* (110) BSi2P surface in I-42d, no. 122, 5.3 Å thick film: DFT-r2SCAN mean NN distance 2.012 angstrom, separation of the film's two opposite outermost atomic planes 4.165 angstrom, minimum atomic pair distance r_min 1.916 angstrom
* LaIr2Al3 in Cmcm, no. 63: DFT-r2SCAN unit cell dimension a 10.01 angstrom, unit-cell edge length b 7.903 angstrom, lattice parameter c 5.603 angstrom, ρ 9.060 g/cm³, mean NN distance 2.603 angstrom, minimum atomic pair distance r_min 2.479 angstrom
* Ag3Cu2Al3 in P3m1, no. 156, neutral Cu-on-Al antisite (Cu_Al) (next to 3 Ag and 9 Al), supercell size: 32 atoms, reference: pure elements: DFT-PBEsol formation energy E_f -0.17 eV
* Nb4B2SnS in P-6m2, no. 187: r2SCAN+SOC (remark: doubtful: it includes the strain energy of another functional's geometry) ΔEf -0.77 eV per atom
* GeO2 in C2/m: DFT-PBEsol V/N 10.0 Å³/atom; vs expt.: GeO2 (P42/mnm): volume = 9.26 Å³/atom (diffraction)
* BaFeTeO6 in P312, no. 149: HLE16 net magnetic moment μ 0.44 μB/atom
* iron monostannide in Cmmm, no. 65: DFT-PBEsol V/N 17.1 Å³/atom; vs expt.: FeSn (P6/mmm): volume = 18.15 Å³/atom (diffraction)
* YScO2 in R-3m, no. 166, neutral Y-on-Sc antisite (Y_Sc), supercell size: 28 atoms, reference: pure elements: DFT (LDA) (remark: doubtful: it includes the strain energy of another functional's geometry) formation energy E_f -0.07 eV
* (110) LiBa2RuO6 surface in Fm-3m, no. 225, 5.6 Å thick film: DFT-PBEsol surface energy 0.64 J m⁻²
* CsRbMgSn in Amm2, no. 38, neutral Mg-on-Sn antisite (Mg_Sn) (site 1 of 2), supercell size: 32 atoms, reference: pure elements: SevenNet-0 (machine-learned potential) formation energy E_f 1.46 eV
* ilmenite-type ZnTiO3 in R-3: r2SCAN0 computed max. energy gap near EF 5.965 eV, computed highest occupied to lowest unoccupied eigenvalue gap 5.965 eV; vs expt.: band gap = 3.1 eV
* MgYSc2Cu4 in R-3m, no. 166, Ag incorporated on the Cu sublattice (Ag_Cu) (11-fold site), 1/16 substitution: DFT-r2SCAN unit cell dimension a 4.567 angstrom, lattice parameter c 23.66 angstrom, mean dopant–neighbour distance over the 11 closest atoms 3.053 angstrom, change in cell volume per atom 1.106 %
* Ca3CrN3 in Cmcm, (001) surface, 7.5 Å film: DFT-r2SCAN (remark: doubtful: the cells may be in different spin or electronic states, so their differences needn't come from the stated change) net magnetic moment μ 0.05 μB/atom
* (100) Ta5Pt surface in Cmmm, no. 65, 10.0 Å thick film: EAM (force field) surface energy 2.30 J m⁻²
* GaAlBAs3 in Pm: SCAN0 computed max. energy gap near EF 2.168 eV, computed highest occupied to lowest unoccupied eigenvalue gap 2.168 eV
* Ac2SiI2 in C2/m, no. 12: rev-vdW-DF2 (remark: doubtful) electron effective mass 0.34 m_0
* MgV2Ir3 in P4/mmm, no. 123: DFT-HSE06 (remark: doubtful: it includes the strain energy of another functional's geometry) ΔEf -0.56 eV per atom
* Fr3HCl2 in P-3m1, no. 164, Ba incorporated on the Fr sublattice (Ba_Fr) (next to 3 Cl and 3 H), 1/12 substitution: r2SCAN+D3(BJ) net μ_spin per cell 0.995 μB, largest atomic spin magnetic moment 0.059 μB
* Ba2MnWO6 in I4/mmm, N substituting for O, 1 in 18: DFT-PBEsol (remark: not the ground state; doubtful: the moment doesn't fit the electron count, so bands are partly filled on this k-mesh) net μ_spin per cell 13.86 μB, largest atomic spin magnetic moment 4.034 μB
* SnSi6Ge7 in Cm, Bi substituting for Ge (site 7 of 7), 1 in 21: PET-OMAD-S (machine-learned potential) ΔE_sub 1.30 eV
* (10-10) Sc3IrGa5 surface in P-62m, no. 189, 22.8 Å thick film: HISS computed VBM–CBM gap 0.00 eV
* Hf3ZrC2S2 in P3m1, no. 156, Sn incorporated on the Zr sublattice (Sn_Zr), 1/4 substitution: DFT-PBEsol N(E) within ~0.4 eV of EF 0.240 states/eV per atom
* Si2GeSn in Fmm2, no. 42: DFT-r2SCAN V/N 25.4 Å³/atom
* RbAgO2 in C2/c, Se substituting for O, 1 in 16: BEEF-vdW (remark: doubtful: it includes the strain energy of another functional's geometry) ΔE_sub 1.01 eV
* CaMg2Pd9 in P4/mmm, no. 123, Au incorporated on the Pd sublattice (Au_Pd) (site 3 of 4), 1/18 substitution: mBEEF (remark: doubtful: it includes the strain energy of another functional's geometry) ΔE_sub -0.28 eV
* (110) ZnSnBi2 surface in I-42d, no. 122, 6.9 Å thick film: r2SCAN+SOC (remark: doubtful: it includes the strain energy of another functional's geometry) surface energy 0.39 J m⁻²
* CaHgO2 in P63/mmc, (11-20) surface, 8.9 Å film: DFT (LDA) conduction band minimum below the vacuum level 2.99 eV
* Y2IrNi3As4 in P-4m2, no. 115, neutral Ir interstitial (Ir_i), 30 atoms/cell: DFT-r2SCAN (remark: doubtful: a label or description may not fit the structure that was computed) N(E) within ~0.4 eV of EF 0.433 states/eV per atom
* Co4In3Sn4Pb in Amm2, no. 38: DFT-PBEsol N(E) within ~0.4 eV of EF 0.776 states/eV per atom, max. Γ phonon freq. (computed cell) 221.4 cm-1, energy relative to the composition-weighted average of CoInSn and CoSnPb in their P4/mbm forms 0.098 meV per atom
* HfAu8 in I4/mmm, no. 139: MACE-MPA-0 (machine-learned potential) ΔEf -0.20 eV per atom
* (11-20) YHfN2 surface in R-3m, no. 166, 8.2 Å thick film: DFT-r2SCAN surface energy 2.64 J m⁻²
* Ba2NiF6 in P-3m1, (0001) surface, 9.0 Å film: DFT-PBEsol IP 3.98 eV